Relaxed structures from a DFT study of interstitial Mn in MoTe2 (P63/mmc)

They can include metastable forms and reference structures, such as a clean host or a free molecule. Learned potentials proposed many of the starting structures, and made any amorphous part.

A periodic cell (MnMo18Te36, charge +3), relaxed in r2SCAN+rVV10:
55
Lattice="10.6266 0 0 5.3133 9.2029 0 0 0 14.1809" pbc="T T T"
Te 10.626 4.193 1.595
Te 8.939 7.106 1.589
Te 12.324 7.113 1.587
Te 5.323 1.018 1.737
Te 3.542 4.102 1.72
Te 7.096 4.098 1.674
Te 1.769 1.023 1.765
Te 8.872 1.011 1.766
Te 5.305 7.175 1.772
Mo 3.558 2.062 3.514
Mo 7.082 2.086 3.512
Mo 10.647 2.388 3.513
Mo 5.34 5.078 3.512
Mo 8.847 5.114 3.511
Mo 12.367 5.147 3.513
Mo 7.393 8.02 3.509
Mo 13.867 7.999 3.507
Mo 10.636 8.117 3.511
Mn 5.324 9.201 3.511
Te 1.769 1.026 5.261
Te 5.325 1.017 5.291
Te 8.875 1.006 5.256
Te 3.541 4.103 5.307
Te 7.098 4.099 5.348
Te 5.308 7.18 5.254
Te 10.623 4.195 5.428
Te 8.935 7.108 5.435
Te 12.326 7.116 5.437
Te 3.539 2.045 8.841
Te 7.085 2.042 8.845
Te 10.622 2.043 8.848
Te 5.309 5.115 8.844
Te 7.08 8.182 8.844
Te 14.166 8.182 8.842
Te 8.849 5.111 8.854
Te 12.401 5.111 8.853
Te 10.626 8.187 8.851
Mo 1.772 1.026 10.641
Mo 5.315 1.033 10.638
Mo 8.862 1.023 10.642
Mo 3.551 4.089 10.64
Mo 7.081 4.09 10.641
Mo 10.629 4.09 10.64
Mo 5.314 7.164 10.636
Mo 8.858 7.164 10.638
Mo 12.404 7.165 10.637
Te 3.542 2.043 12.436
Te 7.085 2.038 12.432
Te 10.624 2.04 12.433
Te 5.31 5.117 12.431
Te 8.851 5.109 12.416
Te 12.402 5.11 12.417
Te 7.08 8.175 12.427
Te 10.628 8.186 12.42
Te 14.168 8.176 12.431

A periodic cell (MnMo18Te36, charge +3, atomic moments summing to 1.9 μB), relaxed in r2SCAN+rVV10:
55
Lattice="10.6266 0 0 5.3133 9.2029 0 0 0 14.1809" pbc="T T T"
Te 10.596 4.206 1.611
Te 8.909 7.107 1.608
Te 12.302 7.122 1.599
Te 3.499 4.1 1.735
Te 7.063 4.104 1.703
Te 1.741 1.029 1.769
Te 5.28 1.016 1.751
Te 8.814 1.048 1.775
Te 5.294 7.15 1.784
Mn 10.597 0.013 3.523
Mo 3.519 2.07 3.524
Mo 7.026 2.096 3.525
Mo 10.593 2.404 3.521
Mo 5.294 5.068 3.522
Mo 8.826 5.127 3.524
Mo 12.331 5.159 3.525
Mo 7.357 8.012 3.526
Mo 13.835 8.021 3.523
Mo 10.604 8.115 3.523
Te 1.737 1.035 5.28
Te 5.276 1.022 5.298
Te 8.811 1.054 5.271
Te 3.499 4.108 5.315
Te 7.06 4.111 5.345
Te 5.288 7.157 5.267
Te 10.59 4.207 5.436
Te 8.908 7.114 5.443
Te 12.298 7.129 5.451
Te 3.538 2.046 8.83
Te 7.082 2.044 8.832
Te 10.622 2.046 8.835
Te 5.309 5.117 8.832
Te 8.848 5.113 8.846
Te 12.4 5.114 8.843
Te 7.08 8.183 8.835
Te 10.624 8.19 8.844
Te 14.167 8.185 8.834
Mo 1.774 1.026 10.626
Mo 5.316 1.035 10.626
Mo 8.861 1.025 10.626
Mo 3.553 4.088 10.625
Mo 7.081 4.089 10.626
Mo 10.632 4.093 10.626
Mo 5.317 7.164 10.625
Mo 8.86 7.163 10.627
Mo 12.404 7.164 10.626
Te 3.542 2.039 12.419
Te 7.085 2.038 12.417
Te 10.626 2.038 12.415
Te 5.311 5.11 12.415
Te 8.851 5.104 12.405
Te 12.405 5.105 12.405
Te 7.083 8.175 12.413
Te 10.628 8.182 12.408
Te 14.172 8.176 12.415

A periodic cell (MnMo18Te36, charge +1), relaxed in r2SCAN+rVV10 with forces of up to 0.27 eV/Å left:
55
Lattice="10.6266 0 0 5.3133 9.2029 0 0 0 14.1809" pbc="T T T"
Te 10.635 4.228 1.61
Te 8.924 7.131 1.636
Te 12.334 7.131 1.599
Te 5.312 1.021 1.74
Te 3.535 4.093 1.745
Te 7.098 4.103 1.708
Te 1.743 1.026 1.774
Te 8.872 1.043 1.781
Te 5.324 7.169 1.789
Mo 3.546 2.051 3.532
Mo 7.064 2.075 3.522
Mo 10.614 2.384 3.48
Mo 5.327 5.069 3.53
Mo 8.875 5.127 3.527
Mo 12.37 5.16 3.525
Mo 13.873 8.005 3.527
Mo 10.65 8.124 3.534
Mn 15.924 9.19 3.528
Mo 7.372 7.996 3.575
Te 1.75 1 5.282
Te 5.316 1.017 5.307
Te 8.877 1.029 5.267
Te 3.539 4.092 5.325
Te 7.102 4.093 5.341
Te 5.34 7.153 5.267
Te 10.637 4.168 5.415
Te 8.972 7.099 5.453
Te 12.344 7.118 5.46
Te 3.539 2.043 8.821
Te 7.085 2.043 8.825
Te 10.624 2.044 8.83
Te 5.312 5.112 8.822
Te 8.851 5.109 8.838
Te 12.401 5.11 8.836
Te 7.083 8.18 8.824
Te 10.627 8.186 8.837
Te 14.17 8.183 8.828
Mo 1.773 1.026 10.62
Mo 5.313 1.033 10.621
Mo 8.857 1.027 10.624
Mo 3.55 4.087 10.62
Mo 7.081 4.089 10.622
Mo 10.63 4.09 10.624
Mo 5.316 7.16 10.618
Mo 8.855 7.164 10.621
Mo 12.405 7.164 10.622
Te 3.539 2.043 12.418
Te 7.083 2.043 12.419
Te 10.625 2.044 12.417
Te 5.311 5.114 12.417
Te 8.85 5.111 12.407
Te 12.404 5.111 12.407
Te 7.081 8.18 12.412
Te 10.626 8.186 12.408
Te 14.172 8.18 12.414

A periodic cell (MnMo18Te36, charge +1, atomic moments summing to 2.1 μB), relaxed in r2SCAN+rVV10 with forces of up to 0.30 eV/Å left:
55
Lattice="10.6266 0 0 5.3133 9.2029 0 0 0 14.1809" pbc="T T T"
Te 7.207 4.049 1.601
Te 10.589 4.137 1.553
Te 8.967 7.104 1.619
Te 5.255 1.084 1.707
Te 5.505 7.098 1.673
Te 12.332 7.25 1.717
Te 1.698 1.019 1.828
Te 3.559 4.251 1.843
Te 8.809 1.034 1.855
Mo 3.538 2.086 3.529
Mo 6.947 2.16 3.529
Mo 10.569 2.371 3.531
Mo 5.705 5.056 3.528
Mo 8.907 5.095 3.53
Mo 12.059 5.132 3.529
Mo 14.202 6.607 3.53
Mo 7.376 7.989 3.529
Mo 10.516 8.249 3.528
Mn 15.696 9.017 3.526
Te 1.699 1.019 5.231
Te 8.806 1.028 5.197
Te 3.558 4.25 5.217
Te 5.255 1.083 5.349
Te 12.331 7.249 5.341
Te 5.505 7.099 5.385
Te 8.968 7.105 5.441
Te 7.206 4.048 5.459
Te 10.59 4.137 5.507
Te 7.089 2.038 8.827
Te 10.625 2.042 8.824
Te 3.536 2.055 8.818
Te 5.316 5.11 8.83
Te 8.858 5.117 8.844
Te 12.401 5.121 8.827
Te 7.093 8.188 8.827
Te 10.631 8.192 8.832
Te 14.178 8.177 8.827
Mo 1.776 1.034 10.619
Mo 5.311 1.039 10.62
Mo 8.863 1.022 10.621
Mo 3.545 4.098 10.619
Mo 7.088 4.087 10.62
Mo 10.639 4.091 10.62
Mo 5.327 7.161 10.62
Mo 8.865 7.174 10.62
Mo 12.407 7.167 10.621
Te 7.087 2.038 12.413
Te 10.626 2.042 12.415
Te 3.536 2.056 12.419
Te 5.316 5.11 12.411
Te 8.858 5.115 12.399
Te 12.402 5.119 12.412
Te 7.093 8.189 12.412
Te 10.631 8.192 12.41
Te 14.178 8.176 12.415

A periodic cell (MnMo18Te36, charge +1, atomic moments summing to 3.8 μB), relaxed in r2SCAN+rVV10:
55
Lattice="10.6266 0 0 5.3133 9.2029 0 0 0 14.1809" pbc="T T T"
Te 1.772 1.01 1.831
Te 5.31 1.033 1.775
Te 8.834 1.047 1.815
Te 3.543 4.095 1.767
Te 7.085 4.099 1.776
Te 10.629 4.098 1.772
Te 5.335 7.162 1.825
Te 8.865 7.159 1.773
Te 12.402 7.165 1.774
Mo 3.554 2.064 3.576
Mo 7.062 2.055 3.581
Mo 10.609 2.069 3.592
Mo 5.301 5.093 3.578
Mo 8.861 5.117 3.574
Mo 12.402 5.11 3.569
Mo 7.123 8.15 3.614
Mo 10.626 8.185 3.572
Mo 14.15 8.184 3.588
Te 1.777 1.03 5.371
Te 5.308 1.031 5.374
Te 8.844 1.034 5.38
Te 3.541 4.094 5.379
Te 7.085 4.099 5.372
Te 10.633 4.106 5.377
Te 8.886 7.148 5.394
Te 5.311 7.155 5.377
Te 12.396 7.16 5.371
Te 3.543 2.044 8.803
Te 10.628 2.048 8.798
Te 7.053 2.055 8.782
Te 5.306 5.097 8.798
Te 8.855 5.104 8.801
Te 12.399 5.109 8.796
Te 7.096 8.167 8.794
Te 10.631 8.172 8.8
Te 14.163 8.173 8.803
Mo 1.79 1.018 10.586
Mo 5.313 1.018 10.602
Mo 8.817 1.052 10.56
Mo 3.538 4.093 10.606
Mo 7.078 4.087 10.601
Mo 10.638 4.11 10.596
Mo 5.329 7.134 10.582
Mo 8.878 7.147 10.593
Mo 12.385 7.139 10.599
Te 10.605 2.041 12.348
Te 14.166 8.193 12.343
Te 3.537 2.038 12.401
Te 7.074 2.044 12.401
Te 5.311 5.106 12.404
Te 8.855 5.104 12.398
Te 12.396 5.108 12.408
Te 7.106 8.155 12.358
Te 10.629 8.17 12.399
Mn 0 -0.001 14.176

A periodic cell (MnMo18Te36, charge -1, atomic moments summing to 3.7 μB), relaxed in r2SCAN+rVV10:
55
Lattice="10.6266 0 0 5.3133 9.2029 0 0 0 14.1809" pbc="T T T"
Te 10.639 4.173 1.603
Te 8.94 7.123 1.607
Te 12.304 7.106 1.618
Te 7.148 4.127 1.745
Te 1.778 1.025 1.791
Te 5.322 1.021 1.757
Te 8.84 1.029 1.79
Te 3.534 4.105 1.758
Te 5.311 7.139 1.788
Mo 3.564 2.061 3.533
Mo 7.065 2.091 3.533
Mo 10.607 2.388 3.531
Mo 5.34 5.063 3.531
Mo 12.304 5.136 3.532
Mo 8.992 5.183 3.531
Mo 7.376 7.985 3.529
Mo 13.849 7.993 3.531
Mo 10.606 8.102 3.532
Mn 5.308 9.195 3.527
Te 1.776 1.024 5.268
Te 5.322 1.022 5.31
Te 8.843 1.026 5.271
Te 3.535 4.105 5.309
Te 7.151 4.129 5.319
Te 5.312 7.139 5.27
Te 12.304 7.107 5.445
Te 10.638 4.174 5.46
Te 8.938 7.125 5.455
Te 3.541 2.043 8.813
Te 7.082 2.045 8.816
Te 10.626 2.042 8.82
Te 5.312 5.11 8.814
Te 8.85 5.111 8.833
Te 12.401 5.11 8.829
Te 7.082 8.181 8.82
Te 10.626 8.187 8.83
Te 14.169 8.181 8.825
Mo 1.775 1.027 10.617
Mo 5.314 1.034 10.618
Mo 8.855 1.03 10.619
Mo 3.552 4.087 10.617
Mo 7.078 4.088 10.617
Mo 10.632 4.088 10.618
Mo 5.318 7.157 10.616
Mo 8.855 7.166 10.619
Mo 12.401 7.162 10.619
Te 3.54 2.044 12.419
Te 7.081 2.046 12.42
Te 10.626 2.043 12.415
Te 5.312 5.112 12.418
Te 8.851 5.109 12.405
Te 12.403 5.109 12.407
Te 7.081 8.181 12.414
Te 10.626 8.186 12.408
Te 14.17 8.18 12.412

A periodic cell (MnMo18Te36, charge -3), relaxed in r2SCAN+rVV10 with forces of up to 0.18 eV/Å left:
55
Lattice="10.6266 0 0 5.3133 9.2029 0 0 0 14.1809" pbc="T T T"
Te 10.642 4.203 1.647
Te 5.349 7.138 1.749
Te 8.953 7.129 1.658
Te 12.337 7.125 1.688
Te 1.741 1.035 1.78
Te 5.323 1.02 1.754
Te 8.87 1.067 1.751
Te 3.532 4.108 1.779
Te 7.146 4.124 1.785
Mn 15.894 9.156 3.302
Mo 3.57 2.053 3.542
Mo 7.064 2.058 3.548
Mo 10.594 2.377 3.543
Mo 5.323 5.084 3.55
Mo 12.321 5.121 3.571
Mo 8.982 5.179 3.571
Mo 7.352 7.973 3.564
Mo 13.879 7.996 3.626
Mo 10.605 8.14 3.566
Te 1.713 0.989 5.213
Te 8.888 1.011 5.244
Te 7.13 4.107 5.322
Te 5.316 7.172 5.256
Te 5.317 1.041 5.359
Te 3.549 4.082 5.351
Te 10.638 4.162 5.485
Te 8.94 7.129 5.483
Te 12.285 7.098 5.502
Te 3.534 2.041 8.796
Te 7.091 2.05 8.8
Te 10.627 2.047 8.809
Te 5.307 5.112 8.8
Te 8.854 5.117 8.813
Te 12.401 5.108 8.804
Te 7.082 8.177 8.799
Te 10.628 8.193 8.827
Te 14.165 8.175 8.809
Mo 1.782 1.014 10.607
Mo 8.853 1.02 10.607
Mo 5.318 1.052 10.608
Mo 3.545 4.085 10.604
Mo 7.083 4.098 10.603
Mo 10.636 4.104 10.606
Mo 12.409 7.147 10.609
Mo 5.319 7.157 10.608
Mo 8.848 7.165 10.608
Te 3.536 2.044 12.412
Te 10.626 2.044 12.395
Te 7.088 2.053 12.41
Te 5.31 5.11 12.405
Te 8.851 5.114 12.402
Te 12.403 5.107 12.408
Te 7.083 8.179 12.415
Te 10.629 8.191 12.396
Te 14.17 8.177 12.405

A periodic cell (MnMo18Te36, atomic moments summing to 2.8 μB), relaxed in r2SCAN+rVV10:
55
Lattice="10.6266 0 0 5.3133 9.2029 0 0 0 14.1809" pbc="T T T"
Te 10.635 4.19 1.627
Te 8.946 7.116 1.622
Te 12.323 7.114 1.612
Te 5.316 1.021 1.74
Te 3.539 4.095 1.74
Te 7.111 4.106 1.73
Te 1.78 1.029 1.777
Te 8.845 1.036 1.777
Te 5.318 7.138 1.778
Mo 3.564 2.059 3.529
Mo 7.058 2.076 3.528
Mo 10.625 2.375 3.529
Mo 5.325 5.069 3.529
Mo 8.911 5.145 3.529
Mo 12.353 5.147 3.53
Mo 7.373 8.01 3.527
Mo 13.872 8.008 3.527
Mo 10.633 8.122 3.529
Mn 15.935 9.197 3.527
Te 1.78 1.028 5.279
Te 5.317 1.021 5.318
Te 8.845 1.035 5.278
Te 3.539 4.094 5.321
Te 7.11 4.104 5.327
Te 5.319 7.14 5.277
Te 10.634 4.189 5.431
Te 8.944 7.116 5.433
Te 12.324 7.116 5.446
Te 3.539 2.043 8.821
Te 7.083 2.043 8.823
Te 10.625 2.043 8.825
Te 5.311 5.111 8.822
Te 8.85 5.111 8.835
Te 12.401 5.111 8.834
Te 7.083 8.181 8.825
Te 10.626 8.185 8.835
Te 14.17 8.182 8.826
Mo 1.775 1.027 10.62
Mo 5.314 1.033 10.621
Mo 8.857 1.028 10.621
Mo 3.55 4.088 10.62
Mo 7.081 4.09 10.62
Mo 10.629 4.09 10.621
Mo 5.317 7.159 10.619
Mo 8.855 7.163 10.622
Mo 12.404 7.164 10.621
Te 3.539 2.044 12.419
Te 7.082 2.044 12.418
Te 10.626 2.043 12.416
Te 5.311 5.113 12.417
Te 8.85 5.109 12.407
Te 12.402 5.109 12.407
Te 7.081 8.181 12.415
Te 10.627 8.184 12.409
Te 14.171 8.181 12.415

A periodic cell (MnMo18Te36, atomic moments summing to 4.6 μB), relaxed in r2SCAN+rVV10:
55
Lattice="10.6266 0 0 5.3133 9.2029 0 0 0 14.1809" pbc="T T T"
Te 10.656 4.198 1.615
Te 8.943 7.131 1.582
Te 12.323 7.136 1.604
Te 5.266 0.987 1.661
Te 3.539 4.09 1.748
Te 1.787 1.014 1.779
Te 8.839 1.058 1.811
Te 7.153 4.083 1.804
Te 5.309 7.143 1.782
Mn 0.005 0.005 3.525
Mo 6.897 1.949 3.529
Mo 3.594 2.029 3.529
Mo 10.692 2.406 3.528
Mo 5.302 5.075 3.53
Mo 8.997 5.247 3.53
Mo 12.353 5.18 3.531
Mo 7.389 7.982 3.527
Mo 13.858 8.018 3.529
Mo 10.616 8.133 3.53
Te 8.842 1.058 5.246
Te 1.787 1.012 5.275
Te 3.54 4.089 5.315
Te 7.154 4.081 5.255
Te 5.31 7.145 5.271
Te 5.266 0.986 5.397
Te 10.656 4.196 5.445
Te 8.943 7.132 5.475
Te 12.324 7.137 5.456
Te 3.537 2.044 8.823
Te 7.083 2.044 8.822
Te 10.625 2.044 8.825
Te 5.313 5.109 8.817
Te 8.848 5.11 8.836
Te 12.403 5.112 8.834
Te 7.08 8.18 8.825
Te 10.626 8.184 8.839
Te 14.17 8.183 8.825
Mo 1.772 1.025 10.62
Mo 5.315 1.034 10.621
Mo 8.856 1.029 10.62
Mo 3.551 4.09 10.62
Mo 7.08 4.088 10.62
Mo 10.631 4.092 10.62
Mo 5.316 7.156 10.618
Mo 8.852 7.162 10.622
Mo 12.406 7.162 10.62
Te 3.537 2.045 12.417
Te 7.083 2.044 12.419
Te 10.626 2.044 12.416
Te 5.313 5.111 12.42
Te 8.849 5.108 12.407
Te 12.404 5.11 12.407
Te 7.078 8.179 12.415
Te 10.627 8.183 12.404
Te 14.172 8.182 12.414

A periodic cell (MnMo18Te36, charge +1, atomic moments summing to 3.7 μB), relaxed in r2SCAN+rVV10 with forces of up to 0.10 eV/Å left:
55
Lattice="10.6266 0 0 5.3133 9.2029 0 0 0 14.1809" pbc="T T T"
Te 1.796 1.012 1.731
Te 5.353 1.01 1.684
Te 8.87 1.007 1.682
Te 3.575 4.092 1.686
Te 7.115 4.081 1.737
Te 10.651 4.097 1.682
Te 5.33 7.139 1.683
Te 8.897 7.138 1.681
Te 12.425 7.147 1.743
Mo 7.11 2.002 3.503
Mo 3.627 2.068 3.477
Mo 10.58 2.075 3.477
Mo 5.313 5.117 3.505
Mo 8.908 5.118 3.503
Mo 12.422 5.062 3.504
Mo 7.109 8.086 3.476
Mo 10.62 8.186 3.504
Mo 14.224 8.185 3.504
Te 1.786 1.007 5.111
Te 5.342 1.02 5.308
Te 8.88 1.018 5.311
Te 3.577 4.08 5.308
Te 7.117 4.083 5.278
Te 10.647 4.088 5.313
Te 5.342 7.146 5.311
Te 8.885 7.143 5.312
Te 12.427 7.149 5.276
Mn 1.853 1.032 7.666
Te 7.09 2.015 8.895
Te 3.751 2.139 8.888
Te 10.486 2.084 8.892
Te 5.314 5.09 8.892
Te 8.861 5.09 8.895
Te 12.4 5.104 8.873
Te 7.069 7.993 8.896
Te 10.643 8.15 8.874
Te 14.149 8.141 8.893
Mo 1.771 0.99 10.581
Mo 5.367 0.962 10.71
Mo 8.838 0.975 10.698
Mo 3.539 4.132 10.708
Mo 7.089 4.068 10.688
Mo 10.653 4.104 10.694
Mo 5.284 7.121 10.699
Mo 8.901 7.135 10.694
Mo 12.39 7.128 10.687
Te 3.517 2.004 12.428
Te 10.663 2.007 12.436
Te 7.09 8.184 12.436
Te 7.098 2.023 12.501
Te 5.324 5.089 12.503
Te 8.865 5.089 12.486
Te 12.392 5.1 12.509
Te 10.636 8.142 12.51
Te 14.155 8.144 12.496

A periodic cell (MnMo18Te36, charge +1, atomic moments summing to 3.7 μB), relaxed in r2SCAN+rVV10 with forces of up to 0.12 eV/Å left:
55
Lattice="10.6266 0 0 5.3133 9.2029 0 0 0 14.1809" pbc="T T T"
Te 1.762 1.032 1.665
Te 5.293 1.036 1.684
Te 8.833 1.038 1.675
Te 3.497 4.121 1.738
Te 7.063 4.105 1.665
Te 10.64 4.127 1.744
Te 12.375 7.14 1.739
Te 5.311 7.192 1.671
Te 8.831 7.193 1.664
Mo 3.509 2.021 3.477
Mo 10.618 2.005 3.468
Mo 7.064 2.061 3.482
Mo 5.327 5.158 3.469
Mo 8.79 5.168 3.46
Mo 7.073 8.206 3.485
Mo 10.568 8.196 3.477
Mo 14.182 8.203 3.475
Mo 12.387 5.13 3.598
Te 1.757 1.027 5.299
Te 5.297 1.036 5.279
Te 8.839 1.037 5.277
Te 3.684 4.043 5.271
Te 10.402 3.993 5.294
Te 7.069 4.115 5.274
Te 5.319 7.19 5.281
Te 8.823 7.184 5.293
Te 12.398 7.334 5.286
Mn 12.324 5.078 6.497
Te 3.555 2.041 8.852
Te 7.088 2.044 8.888
Te 10.627 2.047 8.854
Te 5.323 5.11 8.855
Te 8.86 5.108 8.858
Te 7.09 8.181 8.891
Te 10.63 8.188 8.854
Te 14.175 8.184 8.854
Te 12.42 5.122 9.055
Mo 5.293 1.009 10.662
Mo 8.895 1.009 10.659
Mo 1.781 1.069 10.661
Mo 3.626 4.051 10.689
Mo 7.093 4.128 10.662
Mo 10.575 4.057 10.685
Mo 5.291 7.143 10.661
Mo 8.9 7.142 10.662
Mo 12.408 7.248 10.688
Te 7.09 2.044 12.424
Te 12.408 5.115 12.429
Te 7.092 8.183 12.418
Te 3.553 2.03 12.484
Te 10.629 2.036 12.479
Te 5.334 5.119 12.484
Te 8.854 5.115 12.481
Te 10.621 8.192 12.484
Te 14.188 8.191 12.484

A periodic cell (MnMo38Te76, charge +1, atomic moments summing to 3.8 μB), relaxed in r2SCAN+rVV10:
115
Lattice="-12.3977 -9.2029 0 -14.1688 6.1353 0 -7.0844 0 -14.1809" pbc="T T T"
Te -17.701 -8.164 -12.35
Te -26.574 -5.102 -12.417
Te -23.034 -5.096 -12.416
Te -19.481 -5.104 -12.42
Te -15.927 -5.095 -12.42
Te -17.706 -2.051 -12.419
Te -28.326 -2.037 -12.418
Te -24.795 -2.038 -12.426
Te -21.254 -2.047 -12.416
Te -14.161 -2.03 -12.422
Te -10.623 -2.035 -12.419
Te -26.558 1.035 -12.416
Te -23.027 1.015 -12.421
Te -19.48 1.009 -12.419
Te -15.951 1.03 -12.42
Te -12.411 1.036 -12.419
Te -8.867 1.044 -12.361
Te -21.25 4.067 -12.357
Te -17.711 4.093 -12.423
Mo -19.489 -7.11 -10.583
Mo -15.907 -7.131 -10.61
Mo -28.35 -4.082 -10.617
Mo -24.8 -4.076 -10.622
Mo -21.25 -4.093 -10.616
Mo -17.709 -4.096 -10.617
Mo -14.164 -4.074 -10.623
Mo -26.56 -1.018 -10.623
Mo -23.031 -1.02 -10.622
Mo -19.478 -1.027 -10.622
Mo -15.938 -1.018 -10.625
Mo -12.39 -1.009 -10.62
Mo -8.874 -1.03 -10.591
Mo -21.255 2.008 -10.606
Mo -24.784 2.058 -10.618
Mo -17.721 2.056 -10.618
Mo -14.177 2.051 -10.622
Mo -10.658 2.067 -10.608
Mo -19.455 5.093 -10.588
Te -17.697 -8.167 -8.816
Te -23.035 -5.096 -8.816
Te -19.481 -5.085 -8.795
Te -15.926 -5.095 -8.816
Te -12.393 -5.103 -8.829
Te -28.325 -2.036 -8.816
Te -24.797 -2.038 -8.819
Te -21.255 -2.04 -8.825
Te -17.705 -2.044 -8.825
Te -14.166 -2.032 -8.825
Te -10.637 -2.043 -8.805
Te -23.03 1.014 -8.812
Te -19.478 1.008 -8.815
Te -15.946 1.025 -8.827
Te -12.412 1.032 -8.815
Te -8.871 1.037 -8.809
Te -21.253 4.074 -8.81
Te -17.697 4.084 -8.799
Te -14.172 4.098 -8.826
Te -19.479 -7.166 -5.356
Te -15.954 -7.153 -5.383
Te -12.398 -7.142 -5.372
Te -24.781 -4.105 -5.373
Te -21.239 -4.101 -5.367
Te -17.704 -4.093 -5.355
Te -14.173 -4.077 -5.367
Te -10.621 -4.082 -5.369
Te -23.014 -1.025 -5.377
Te -19.485 -1.036 -5.357
Te -15.946 -1.024 -5.357
Te -12.396 -1.027 -5.356
Te -8.854 -1.03 -5.362
Te -5.326 -1.032 -5.366
Te -21.258 2.035 -5.353
Te -17.725 2.026 -5.366
Te -14.17 2.017 -5.387
Te -10.616 2.028 -5.366
Te -15.953 5.099 -5.366
Mo -14.195 -8.161 -3.594
Mo -22.993 -5.135 -3.574
Mo -19.474 -5.119 -3.56
Mo -15.93 -5.124 -3.564
Mo -12.396 -5.076 -3.576
Mo -8.866 -5.126 -3.563
Mo -21.261 -2.06 -3.562
Mo -17.712 -2.051 -3.557
Mo -7.091 -2.05 -3.559
Mo -24.777 -2.038 -3.591
Mo -14.173 -2.041 -3.56
Mo -10.62 -2.048 -3.56
Mo -19.487 1.006 -3.558
Mo -15.941 1.028 -3.565
Mo -12.4 1.025 -3.566
Mo -8.851 1.007 -3.56
Mo -5.301 1.013 -3.565
Mo -14.162 4.041 -3.599
Mo -17.744 4.063 -3.572
Te -15.94 -7.162 -1.759
Te -12.401 -7.135 -1.824
Te -24.784 -4.112 -1.82
Te -21.239 -4.104 -1.762
Te -17.7 -4.099 -1.762
Te -14.171 -4.077 -1.763
Te -10.624 -4.084 -1.761
Te -7.092 -4.103 -1.765
Te -23.028 -1.033 -1.762
Te -19.49 -1.039 -1.761
Te -15.944 -1.018 -1.763
Te -12.397 -1.02 -1.766
Te -8.856 -1.03 -1.756
Te -5.325 -1.031 -1.764
Te -17.724 2.027 -1.762
Te -14.169 2.036 -1.761
Te -10.617 2.029 -1.766
Te -7.077 2.033 -1.765
Te -15.95 5.096 -1.832
Mn 0 0 0

A periodic cell (MnMo38Te76, charge -1, atomic moments summing to 3.7 μB), relaxed in r2SCAN+rVV10:
115
Lattice="-12.3977 -9.2029 0 -14.1688 6.1353 0 -7.0844 0 -14.1809" pbc="T T T"
Te -19.479 -4.957 -12.545
Te -10.755 -2.121 -12.544
Te -17.564 4.021 -12.545
Te -17.682 -8.165 -12.367
Te -26.507 -5.12 -12.416
Te -22.988 -5.085 -12.432
Te -15.957 -5.096 -12.438
Te -28.325 -2.069 -12.432
Te -14.186 -2.054 -12.43
Te -24.787 -2.038 -12.448
Te -21.26 -1.987 -12.421
Te -17.702 -2.014 -12.429
Te -26.604 0.988 -12.423
Te -23.053 1.044 -12.424
Te -19.446 1.048 -12.43
Te -15.899 1.009 -12.44
Te -12.385 1.004 -12.433
Te -8.869 1.032 -12.369
Te -21.244 4.075 -12.374
Mo -15.879 -7.118 -10.633
Mo -19.48 -6.779 -10.633
Mo -28.316 -4.134 -10.634
Mo -24.746 -4.059 -10.634
Mo -17.743 -4.063 -10.633
Mo -14.197 -4.095 -10.633
Mo -21.201 -4.041 -10.633
Mo -9.17 -1.218 -10.634
Mo -26.559 -1.061 -10.633
Mo -12.396 -1.068 -10.633
Mo -23.056 -0.998 -10.633
Mo -19.465 -0.988 -10.634
Mo -15.928 -1.013 -10.633
Mn -7.075 0.002 -10.637
Mo -21.246 1.999 -10.634
Mo -14.141 2.019 -10.634
Mo -24.867 2.068 -10.633
Mo -17.628 2.071 -10.635
Mo -10.668 2.085 -10.634
Mo -19.148 4.922 -10.634
Te -17.682 -8.168 -8.901
Te -8.868 1.032 -8.9
Te -21.244 4.075 -8.895
Te -14.109 4.083 -8.852
Te -22.988 -5.085 -8.834
Te -15.958 -5.097 -8.827
Te -12.435 -5.147 -8.843
Te -28.326 -2.069 -8.834
Te -14.187 -2.055 -8.835
Te -24.786 -2.039 -8.818
Te -21.258 -1.987 -8.847
Te -17.703 -2.013 -8.84
Te -23.052 1.045 -8.842
Te -19.445 1.049 -8.84
Te -15.898 1.01 -8.827
Te -12.384 1.004 -8.834
Te -19.479 -4.957 -8.721
Te -10.754 -2.119 -8.722
Te -17.563 4.019 -8.724
Te -19.481 -7.156 -5.351
Te -8.857 -1.023 -5.352
Te -21.255 2.041 -5.352
Te -15.936 -7.157 -5.345
Te -12.399 -7.16 -5.335
Te -24.795 -4.091 -5.335
Te -21.258 -4.085 -5.338
Te -17.705 -4.084 -5.338
Te -14.169 -4.089 -5.338
Te -10.631 -4.098 -5.339
Te -23.027 -1.024 -5.341
Te -19.483 -1.022 -5.344
Te -15.94 -1.02 -5.339
Te -12.406 -1.019 -5.339
Te -5.311 -1.023 -5.347
Te -17.708 2.041 -5.337
Te -14.167 2.049 -5.34
Te -10.628 2.047 -5.345
Te -15.933 5.114 -5.333
Mo -19.479 -5.112 -3.55
Mo -10.628 -2.044 -3.551
Mo -7.087 -2.049 -3.554
Mo -8.853 1.022 -3.552
Mo -14.17 -8.178 -3.537
Mo -23.023 -5.114 -3.539
Mo -15.938 -5.115 -3.543
Mo -12.4 -5.115 -3.538
Mo -8.853 -5.115 -3.546
Mo -24.794 -2.045 -3.538
Mo -21.254 -2.04 -3.543
Mo -17.711 -2.04 -3.541
Mo -14.171 -2.043 -3.54
Mo -19.486 1.021 -3.547
Mo -15.934 1.023 -3.54
Mo -12.399 1.025 -3.543
Mo -5.311 1.026 -3.55
Mo -17.711 4.09 -3.544
Mo -14.165 4.088 -3.535
Te -10.622 -4.086 -1.751
Te -8.855 -1.024 -1.755
Te -5.322 -1.02 -1.757
Te -17.714 2.041 -1.75
Te -10.622 2.038 -1.75
Te -7.083 2.045 -1.752
Te -15.944 -7.157 -1.741
Te -12.398 -7.158 -1.738
Te -24.792 -4.091 -1.737
Te -21.245 -4.088 -1.75
Te -17.711 -4.091 -1.747
Te -14.173 -4.087 -1.745
Te -7.085 -4.089 -1.749
Te -23.025 -1.02 -1.74
Te -19.485 -1.019 -1.744
Te -15.941 -1.02 -1.74
Te -12.396 -1.022 -1.745
Te -14.167 2.044 -1.736
Te -15.943 5.111 -1.741
